{"formula": "1T-MnO2", "sg": "P-3m1", "xc": "r²SCAN+U", "V/N [A^3/atom]": 11.1, "experimental value": "MnO2 (P42/mnm): volume = 9.24 Å³/atom (diffraction)"}
{"formula": "NaLaSe4", "sg": "P4/nbm", "xc": "r²SCAN+rVV10", "V/N [A^3/atom]": 25.6}
{"formula": "SrHgPb", "sg": "P6_3mc", "xc": "r²SCAN+rVV10", "V/N [A^3/atom]": 29.7}
{"formula": "Ca4Cu", "sg": "Cmcm", "xc": "DFT (PBEsol)", "V/N [A^3/atom]": 33.5}
{"formula": "NbV2O7", "sg": "Pa-3", "xc": "DFT (r2SCAN)", "V/N [A^3/atom]": 16.7}
{"formula": "Ag3CdI3", "sg": "C2/m", "xc": "r²SCAN+rVV10", "V/N [A^3/atom]": 35.3}
{"formula": "SrAlTaO5", "sg": "C2/c", "xc": "r²SCAN+rVV10", "V/N [A^3/atom]": 13.1}
{"formula": "Ti3W", "sg": "P2_1/m", "xc": "DFT (r2SCAN)", "V/N [A^3/atom]": 16.8}
{"formula": "Au2Sb3", "sg": "P6_3/mmc", "xc": "r²SCAN+D4", "V/N [A^3/atom]": 24.0}
{"formula": "Pr2Ti2O5S2", "sg": "I4/mmm", "xc": "r²SCANh", "V/N [A^3/atom]": 15.8}
{"formula": "Sc2S", "sg": "P-3m1", "xc": "DFT (r2SCAN)", "V/N [A^3/atom]": 20.7}
{"formula": "defect chalcopyrite ZnGa2Se4", "sg": "I-4", "xc": "DFT (r2SCAN)", "V/N [A^3/atom]": 24.2}
{"formula": "SrIn2Bi2", "sg": "P6_3/mmc", "xc": "r²SCAN+rVV10", "V/N [A^3/atom]": 35.5}
{"formula": "kambaldaite (NaNi4(CO3)3(OH)3·3H2O)", "xc": "r²SCAN+U", "V/N [A^3/atom]": 8.8}
{"formula": "Fe3Pd8", "sg": "C2/m", "xc": "DFT (r2SCAN)", "V/N [A^3/atom]": 14.4}
{"formula": "Ba3Fe3SbSi2O14", "sg": "P321", "xc": "DFT (r2SCAN)", "V/N [A^3/atom]": 14.5}
{"formula": "Co3Al2Si3O12", "sg": "Ia-3d", "xc": "r²SCAN+U", "V/N [A^3/atom]": 9.4, "experimental value": "volume = 9.41 Å³/atom (diffraction)"}
{"formula": "RbAuO2", "sg": "Cmcm", "xc": "DFT (r2SCAN)", "V/N [A^3/atom]": 21.7, "experimental value": "volume = 20.89 Å³/atom (diffraction)"}
{"formula": "chalcopyrite LiInTe2", "xc": "hybrid DFT (HSE06)", "V/N [A^3/atom]": 33.1}
{"formula": "K2CuSb", "sg": "Cmcm", "xc": "r²SCANh", "V/N [A^3/atom]": 32.5}
{"formula": "LiSnP", "sg": "R-3m", "xc": "DFT (r2SCAN)", "V/N [A^3/atom]": 20.7}
{"formula": "MnTi2O6", "sg": "C2/m", "xc": "r²SCAN+U", "V/N [A^3/atom]": 9.3}
{"formula": "SrCa2Zn4", "sg": "Immm", "xc": "DFT (r2SCAN)", "V/N [A^3/atom]": 25.8}
{"formula": "ScInTe2", "sg": "R-3m", "xc": "r²SCAN+rVV10", "V/N [A^3/atom]": 30.1}
{"formula": "RbSeO2F", "sg": "P21/m", "xc": "r²SCAN+rVV10", "V/N [A^3/atom]": 19.4}
{"formula": "TlSn3Te4", "sg": "Cmmm", "xc": "r²SCAN+rVV10", "V/N [A^3/atom]": 31.9}
{"formula": "Cu3TaTe4", "sg": "P-43m", "xc": "r²SCAN+rVV10", "V/N [A^3/atom]": 25.8}
{"formula": "Fe3Ni2", "sg": "P4/mmm", "xc": "r²SCAN+rVV10", "V/N [A^3/atom]": 11.2}
{"formula": "ordered CdSe0.8S0.2", "sg": "Imm2", "xc": "r²SCAN+rVV10", "V/N [A^3/atom]": 27.7}
{"formula": "rhombohedral LaGaO3", "sg": "R-3c", "xc": "hybrid DFT (HSE06)", "V/N [A^3/atom]": 11.8, "experimental value": "volume = 11.91 Å³/atom (diffraction)"}
{"formula": "SrAl2Si2O8", "sg": "C2/c", "xc": "r²SCAN+rVV10", "V/N [A^3/atom]": 13.4}
{"formula": "paralaurionite (Pb(OH)Cl)", "xc": "r²SCAN+rVV10", "V/N [A^3/atom]": 17.3, "experimental value": "volume = 17.49 Å³/atom (diffraction)"}